Simulation summary

SrNb6O16 (space group Cm)
functional: HSE
calculated minimum vertical gap between the valence and conduction bands: 4.48 eV
crystal density: 5.03 g/cm3
decomposition energy ΔE_d (compound minus competing phases): 15 meV atom⁻¹

Ca2Hf7O16 (space group R-3)
functional: HSE
calculated minimum vertical gap between the valence and conduction bands: 6.03 eV
crystal density: 8.63 g/cm3
decomposition energy ΔE_d (compound minus competing phases): -1 meV atom⁻¹
observed: density = 8.346 g/cm³ (powder)

rhombohedral ScAl2CON (space group R-3m)
functional: HSE
calculated minimum vertical gap between the valence and conduction bands: 1.86 eV

rhombohedral Ba2La2ZnW2O12 (space group R-3)
functional: HSE
calculated minimum vertical gap between the valence and conduction bands: 4.75 eV
observed: band gap = 3.75 eV (powder, diffuse reflectance)